Computed values

formula & symmetry & system & method & remark & result & expt. \\
\hline
monoclinic LuHfGe$_{4}$ & Pm, monoclinic & - & DFT-LDA & - & calculated E$_{gap}$ 0.00 eV & - \\
tetragonal LuInV$_{2}$O$_{8}$ & I$\bar{4}$m2, tetragonal & - & DFT (r2SCAN) & - & static k value 14.0 & - \\
trigonal CsTlTe & P3m1, trigonal & - & AM05 & doubtful: it includes the strain energy of another functional's geometry & ΔH$_{f}$ -0.62 eV/atom & - \\
hexagonal K$_{2}$Zn$_{2}$AsSb & P$\bar{6}$m2, hexagonal & - & PBE0 & - & calculated minimum vertical band gap 1.056 eV & - \\
monoclinic Si$_{3}$C & C2/m, monoclinic & ε$_{biax}$ = +1.5% in the (001) plane, all other strains zero & Tersoff (force field) & without LO-TO splitting & highest optical phonon frequency at Γ 1127 cm^-1 & - \\
Ta4Pt & C2/m & - & SG4 & - & near-Fermi-level density of states (DOS, window half-width ≈ 0.4 eV) 0.847 states/eV per atom & - \\
tetragonal VSbO$_{5}$ & P4/nmm, tetragonal & - & r2SCAN+D3(BJ) & - & min. optical phonon freq. at Γ (imag. as negative) -97.12 cm^-1 & - \\
Cd4S2SeTe & I-42m & - & AM05 & - & calculated E$_{gap}$ 0.59 eV & - \\
triclinic CsAlC$_{2}$S$_{3}$O$_{3}$ & P1, triclinic & - & hybrid DFT (HSE06) & - & mean nearest-neighbour distance of S 1.740 Å & - \\
orthorhombic Cs$_{3}$NbO$_{4}$ & Imm2, orthorhombic & - & DFT (PBEsol) & - & D$_{calc}$ 4.521 g/cc; avg. NN distance r$_{NN}$ 2.198 Å; a 6.530 Å; b-axis lattice constant 8.993 Å; unit-cell parameter c 6.950 Å; mean first-shell distance at the Cs site 2.929 Å & - \\
trigonal SnPb$_{3}$Ge$_{4}$ & P3m1, trigonal & - & DFT (r2SCAN) & without LO-TO splitting & highest optical phonon frequency at Γ 245 cm^-1 & - \\
tetragonal zirconium monotelluride & P4/nmm, tetragonal & biaxial ε$_{∥}$ = -1.2%, (001) plane & optB88-vdW & - & volume 26.3 Å3/atom & unstrained ZrTe (P-6m2): volume 23.68 Å³/atom (diffraction) \\
CoCuAl2 & Cmme & - & MS0 & - & ΔH$_{f}$ -0.43 eV/atom & - \\
hexagonal MgZn$_{2}$O$_{3}$ & P6$_{3}$mc, hexagonal & - & PBEsol+U & - & calculated E$_{gap}$ 2.11 eV & MgZn2O3 (alloy, P63mc): band gap 3.99 eV (film, optical transmission) \\
cubic ZrRhNiIn & F$\bar{4}$3m, cubic & - & DFT-LDA & - & ΔH$_{f}$ -0.58 eV/atom & - \\
monoclinic AgSn$_{2}$Bi$_{3}$ & Cc, monoclinic & - & DFT-LDA & - & near-Fermi-level density of states (DOS, window half-width ≈ 0.4 eV) 0.247 states/eV per atom & - \\
Sr2Sb2O7 & Imma & -2.4% biaxial strain in the (001) plane & RS-DDH & - & calculated E$_{gap}$ 4.59 eV & unstrained Sr2Sb2O7 (weberite, Imma): band gap 4.0 eV \\
BaMg2Bi2O8 & R-3 & - & PET-OMat-S+D3(BJ) (machine-learned potential) & - & C$_{44}$ 27.66 GPa; ν (Hill average) 0.259; longitudinal sound velocity v$_{l}$ (polycrystalline) 3.835 km s⁻¹; isotropic aggregate V$_{S}$ 2.186 km s⁻¹; Debye temperature Θ$_{D}$ from the average sound velocity 294.5 K & - \\
rhombohedral strontium nitride fluoride & R$\bar{3}$m, rhombohedral & - & hybrid DFT (HSE06) & - & calculated E$_{gap}$ 2.58 eV & - \\
tetragonal HfTaIn$_{4}$ & P4/mmm, tetragonal & biaxial ε$_{∥}$ = -1%, (001) plane & r2SCAN-L & - & calculated E$_{gap}$ 0.00 eV & - \\
tetragonal Li$_{2}$LaAlO$_{4}$ & I$\bar{4}$2m, tetragonal & ε$_{biax}$ = +2.4% in the (110) plane, all other strains zero & HSE06+BSE & doubtful & ground-state direct-exciton binding energy 0.986 eV; lowest optically allowed excitonic transition energy 5.642 eV; BSE refractive index at 589 nm 1.963 & - \\
HfCuSn & P-6m2 & - & WC & - & near-Fermi-level density of states (DOS, window half-width ≈ 0.2 eV) 0.397 states/eV per atom & - \\
cubic TiV$_{4}$W & F$\bar{4}$3m, cubic & biaxial ε$_{∥}$ = +1%, (001) plane & DFT (r2SCAN) & - & min. optical phonon freq. at Γ (imag. as negative) 118.7 cm^-1 & - \\
monoclinic CaSbO$_{2}$Cl & P2$_{1}$/m, monoclinic & biaxial ε$_{∥}$ = +2%, (001) plane & DFT (r2SCAN) & - & maximum distance from O to its first-shell neighbors 2.210 Å; out-of-plane strain normal to (001) -1.372 % & - \\